DFT results

r²SCAN predicts that Ag₂F₅Rb (#65) has a volume per atom of 16.2 Å³/atom.
GGA-PBE predicts that LaSbTe (I4/mmm) has a volume per atom of 31.6 Å³/atom.
r2SCAN+rVV10 gives AsBaCsP₆ (#11) a volume per atom of 31.0 Å³/atom.
r²SCAN predicts that CuFe2Cr3S8 (R-3m) has a volume per atom of 17.5 Å³/atom.
r2SCAN+D4 gives AlBr₅S₂Sb₂ (#2) a volume per atom of 33.4 Å³/atom.
r²SCAN predicts that trirutile-type F₆Fe₂Li has a volume per atom of 10.9 Å³/atom. Experiment gives F6Fe2Li (P42nm) a volume of 11.34 Å³/atom (diffraction).
r²SCAN predicts that Al₅Ba₃ (#194) has a volume per atom of 29.3 Å³/atom.
r²SCAN gives AlNaS₂ (#96) a volume per atom of 22.2 Å³/atom.